First-principles data

| crystal | symmetry | system | functional | remark | result | measured |
|---|---|---|---|---|---|---|
| Ta₂Nb₂CN | P3m1, #156 | - | AM05+SOC | - | mean density of states in a window of roughly ±0.2 eV centred on EF 0.395 states/eV per atom | - |
| intermetallic RhPdIn₂ | Fm3̄m, #225 | - | PBEsol+DMFT | - | largest local d moment surviving at long times in the paramagnet 0.087 μB; largest instantaneous d-electron local moment 1.106 μB; quasiparticle mass enhancement 1/Z 1.076 | - |
| intermetallic CaPdIn₆ | P4/mmm, #123 | - | r2SCAN meta-GGA | - | V/N 25.4 Å3/atom | - |
| intermetallic FeRhPt | I4mm, #107 | +3.6% shear strain between [001] and [100] | MS-B86bl | not the ground state | mean density of states in a window of roughly ±0.2 eV centred on EF 1.216 states/eV per atom; average band velocity magnitude at EF 3.438 10⁵ m/s; spin polarisation near the Fermi level 13.24 %; largest single-site spin moment (m_max) 3.062 μB; strain energy 6.449 meV/atom; tangential stress 4.292 GPa | - |
| Ca₅MgTe₅S | Cm, #8 | +1.5% biaxial strain in the (100) plane | r²SCAN+rVV10 | doubtful | electron effective mass m* 0.39 m0 | - |
| Ca5Pb4Al | P4/mmm | - | r2SCAN meta-GGA | - | theoretical density 6.066 g cm⁻³; average nearest-neighbour interatomic distance 3.336 Å; a 3.734 Å; cell length c 20.74 Å; mean first-shell distance at the Pb site 3.522 Å | - |
| trilithium tantalate | Pmma, #51 | - | PET-OMat-S (machine-learned potential) | - | V/N 10.4 Å3/atom | Li3TaO4 (C2/c): volume 9.43 Å³/atom (293 K, diffraction) |
| Cd6Cu | R-3 | - | DFT (PBEsol) | doubtful: it relaxed to a cell whose proportions differ from the given one's by over 8%; without LO-TO splitting | maximum zone-center phonon frequency (no LO-TO splitting) 147 cm^-1 | - |
| Gd₂CN₂O₂ | P3̄m1, #164 | +1.5% biaxial strain in the (0001) plane, other dimensions held | MS1 | - | net magnetic moment μ 2.00 μB per atom | - |
| Zr₃Cr₂C₂N₃ | I4mm, #107 | - | DFT-LDA | - | net magnetic moment μ 0.51 μB per atom | - |
| Co3PtCu3 | Imm2 | - | DFT (PBEsol) | - | calculated bandgap 0.00 eV | - |
| yttrium dicarbide | C2/m, #12 | - | HSE06 hybrid DFT | - | V/N 13.1 Å3/atom | YC2 (I4/mmm): volume 13.95 Å³/atom (diffraction) |
| NiCu2Al4 | Cmmm | - | DFT (PBEsol) | - | V/N 13.6 Å3/atom | - |
| intermetallic Hf₂Pd₂GaBi | P4̄m2, #115 | - | DFT (PBEsol) | - | formation enthalpy -0.56 eV/atom | - |
| full-Heusler ZrCo₂Ga | Fm3̄m, #225 | +1% biaxial strain in the (001) plane | PBEsol+SOC | - | net magnetic moment μ 0.25 μB per atom | - |
| Cu2MnZrS4 | Fmm2 | - | HSE06 hybrid DFT | - | net magnetic moment μ 0.00 μB per atom | - |
| intermetallic ZnBi₂ | P6/mmm, #191 | - | r²SCAN+D3(BJ) | - | V/N 28.0 Å3/atom | - |
| C₃H₃N₇O₃ | P1̄, #2 | - | mBEEF | - | calculated lowest direct band-gap energy E_dir 3.377 eV | - |
| chalcopyrite CGSe | - | +2.4% shear strain between [110] and [001] | HSE06 hybrid DFT | - | calculated lowest direct band-gap energy E_dir 1.357 eV; strain energy 1.675 meV/atom; tangential stress 1.016 GPa | unstrained CuGaSe2 (chalcopyrite, I-42d): band gap 1.68 eV |
| Cu₃AsSe₄ | Amm2, #38 | - | HSE06 hybrid DFT | - | mean density of states in a window of roughly ±0.4 eV centred on EF 0.389 states/eV per atom | - |
| Ge₂BiNbO₆ | R3, #146 | on the lattice of Sn2BiNbO6 | HLE17 | - | calculated lowest direct band-gap energy E_dir 2.513 eV | - |
| intermetallic TiCu₃Al₂ | P6₃/mmc, #194 | - | HSE12+SOC | - | calculated bandgap 0.00 eV | - |
| diantimony tritelluride | R3̄m, #166 | +1.5% biaxial strain in the (10-10) plane | r²SCAN+D4 | - | mean density of states in a window of roughly ±0.2 eV centred on EF 0.261 states/eV per atom | - |
| zinc(II) iodide | - | 2D form | r2SCAN meta-GGA | - | reciprocal of the direction-averaged inverse hole effective mass 0.468 m0 | - |
| ordered AlP₀.₄As₀.₆ | I4̄m2, #119 | at 2 GPa | HLE17 | - | optical absorption threshold at 10 per micron 3.692 eV; 589 nm reflectivity 23.30 %; refractive index at 589 nm 2.866; k at 589 nm 0.000; refractive index at 193 nm 1.917; k at 193 nm 2.827 | - |
| TiSiGe | Amm2, #38 | +0.75% biaxial strain in the (010) plane | r2SCAN meta-GGA | - | V/N 15.3 Å3/atom | - |
| magnesium palladium phosphide (Mg₂Pd₅P₂) | P4/mmm, #123 | - | DFT (PBEsol) | - | calculated bandgap 0.00 eV | - |
| ordered Ga₀.₃₇₅Al₀.₆₂₅As | Cm, #8 | Cm order with 50% unlike pairs | DFT (PBEsol) | - | V/N 22.8 Å3/atom | - |
| iridium lithium copper germanide (Ir₈Li₃CuGe₄) | I4/mmm, #139 | - | DFT (PBEsol) | - | formation enthalpy -0.19 eV/atom | - |
| YbOCl | R-3m | -3% uniaxial strain along [11-20], other dimensions held | B3LYP | 4f levels left out | calculated bandgap 6.44 eV | - |
| lithium silver indium chloride (LiAg₂InCl₆) | R3, #146 | - | DFT (PBEsol) | - | V/N 21.9 Å3/atom | - |
| MgCd2Zn2O5 | Cc | - | DFT (PBEsol) | - | V/N 13.4 Å3/atom | - |